{"compound": "lanthanum copper oxyselenide", "space_group": "P4/nmm, no. 129", "system": "(100) slab, d_slab = 8.0 Å", "method": "r2SCAN", "computed E_g [eV]": 1.8, "experiment": "bulk LaCuOSe (P4/nmm): band gap 2.8 eV (direct)"}
{"compound": "rhombohedral tungsten(IV) sulfide", "system": "two-dimensional structure, 3-layer", "method": "PBE", "remark": "doubtful", "ionization potential (IP) [eV]": 5.0, "experiment": "WS2 (R3m): ionisation energy 5.74 eV (film, 1 layer)"}
{"compound": "Zr₂NbCN₂", "space_group": "Imm2, no. 44", "system": "O-for-N substitution (O_N) (site 1 of 2), 10% O doping", "method": "r2SCAN", "lattice parameter a [angstrom]": 3.231, "b [angstrom]": 4.575, "cell parameter along the c axis [angstrom]": 9.685, "average bond length at the dopant site (6 nearest neighbors) [angstrom]": 2.366, "volume change per atom [%]": 0.181}
{"compound": "iron diantimonide", "system": "film with its surfaces parallel to the (010) planes, about 10 Å thick, with tin in place of the outermost antimony", "method": "PBE", "electronic density of states near the Fermi level (within about 0.2 eV) [states/eV per atom]": 0.918, "spin polarisation near the Fermi level [%]": -32.00, "highest spin magnetic moment among all atomic sites [Bohr magnetons]": 1.929}
{"compound": "Li4La2TlIn", "space_group": "R-3m", "system": "Zn substituting for Tl, 1 in 4", "method": "PBEsol", "electronic density of states near the Fermi level (within about 0.4 eV) [states/eV per atom]": 0.444}
{"compound": "Ti2WSi6", "space_group": "C222", "method": "PBEsol", "average volume per atom [Å^3/atom]": 14}
{"compound": "intermetallic RuIr", "space_group": "P6̄m2, no. 187", "method": "MACE-MPA-0 (machine-learned potential)", "average volume per atom [Å^3/atom]": 14}
{"compound": "calcium monosulfide", "space_group": "I4/mmm, no. 139", "system": "neutral Ca monovacancy (V_Ca), 32-atom simulation cell, -1.5% equibiaxial strain parallel to (001)", "method": "PBEsol", "remark": "doubtful: the moment doesn't fit the electron count, so bands are partly filled on this k-mesh", "computed largest spacing between adjacent energy levels near the Fermi level [eV]": 2.346, "computed HOMO-LUMO energy gap ΔE_HL [eV]": 0.000, "experiment": "undoped CaS (Fm-3m): band gap 4.41 eV"}
{"compound": "ordered LiCd₀.₅Zn₀.₅F₃", "space_group": "R3, no. 146", "method": "HSE06@PBE", "computed largest spacing between adjacent energy levels near the Fermi level [eV]": 6.283, "computed HOMO-LUMO energy gap ΔE_HL [eV]": 6.283}
{"compound": "ScAlN2", "space_group": "P4/mmm", "method": "PBEsol", "lattice parameter a [angstrom]": 3.037, "cell parameter along the c axis [angstrom]": 4.315, "mass per unit volume [g/cm3]": 4.171, "mean nearest-neighbour distance [angstrom]": 2.147, "separation of the closest pair of atoms [angstrom]": 2.147}
{"compound": "antifluorite dicalcium silicide", "system": "(111) slab, d_slab = 4.1 Å", "method": "PBE", "computed E_g [eV]": 0.7, "experiment": "bulk Ca2Si (Pnma): band gap 0.9 eV (298 K)"}
{"compound": "titanium tantalum carbide TiTaC", "space_group": "Imma, no. 74", "system": "neutral native Ta interstitial (Taᵢ), relative to the pure elements, supercell of 24 atoms", "method": "PBEsol", "defect formation enthalpy ΔH_f [eV]": 8.0}
{"compound": "Hf₃SSe₅", "space_group": "P3m1, no. 156", "system": "As-for-Se substitution (As_Se) (site 4 of 5), 20% As doping", "method": "r2SCAN", "remark": "doubtful", "net magnetic moment of the simulation cell (spin only) [Bohr magnetons]": 0.109, "highest spin magnetic moment among all atomic sites [Bohr magnetons]": 0.039}
{"compound": "ordered Ba₀.₅Sr₀.₅HfO₃", "space_group": "I4̄2m, no. 121", "system": "(100) slab, d_slab = 8.7 Å", "method": "PBEsol", "specific surface energy [J/m^2]": 1.4}
{"compound": "diplatinum silicide", "space_group": "I4/mmm, no. 139", "system": "(100) slab, d_slab = 9.8 Å", "method": "PBE", "remark": "doubtful: it includes the strain energy of another functional's geometry", "specific surface energy [J/m^2]": 1.5}
{"compound": "titanium palladium silicide Ti₅Pd₃Si₈", "space_group": "Pm, no. 6", "method": "PBEsol", "formation energy [eV per atom]": -0.6}
{"compound": "magnesium manganese germanide MgMnGe", "space_group": "P4/nmm, no. 129", "system": "(100) slab, d_slab = 3.9 Å", "method": "RPBE", "electronic density of states near the Fermi level (within about 0.2 eV) [states/eV per atom]": 0.669, "spin polarisation near the Fermi level [%]": 3.26, "highest spin magnetic moment among all atomic sites [Bohr magnetons]": 3.254}
{"compound": "zinc monoxide", "system": "(101̄0) slab, d_slab = 5.6 Å", "method": "PBEsol", "specific surface energy [J/m^2]": 0.9}
{"compound": "Ga₄Al₃PAs₆", "space_group": "R3m, no. 160", "method": "PET-OMat-S+D3(BJ) (machine-learned potential)", "arithmetic mean of the Voigt and Reuss shear moduli [GPa]": 40.53, "Young's modulus (Voigt–Reuss–Hill average) [GPa]": 102.1, "second-order elastic constant C11 [GPa]": 132.8, "second-order elastic constant C12 [GPa]": 43.57, "second-order elastic constant C13 [GPa]": 35.69, "second-order elastic constant C33 [GPa]": 142.0}
{"compound": "ordered In₀.₂₅Al₀.₇₅As", "space_group": "I4/mmm, no. 139", "system": "(100) slab, d_slab = 5.4 Å", "method": "LDA", "electronic density of states near the Fermi level (within about 0.2 eV) [states/eV per atom]": 0.463}
{"compound": "ordered Ga₀.₅Al₀.₅P₀.₅As₀.₅", "space_group": "R3m, no. 160", "system": "neutral As monovacancy (V_As), relative to the pure elements, supercell of 28 atoms", "method": "PBEsol", "defect formation enthalpy ΔH_f [eV]": 3.4}
{"compound": "intermetallic CrAu₄", "space_group": "I4/m, no. 87", "system": "(110) slab, d_slab = 4.6 Å", "method": "PBE", "net spin moment [μ_B/atom]": 0.8}
{"compound": "ordered Sc₀.₂₅In₀.₂₅Al₀.₅N", "space_group": "Imma, no. 74", "system": "(110) slab, d_slab = 10.8 Å", "method": "PBE", "ionization potential (IP) [eV]": 4.2}
{"compound": "strontium hafnium ruthenium oxide Sr₂HfRuO₆", "space_group": "I4/m, no. 87", "system": "(100) slab, d_slab = 11.2 Å", "method": "PW91", "remark": "doubtful: it includes the strain energy of another functional's geometry", "specific surface energy [J/m^2]": 1.3}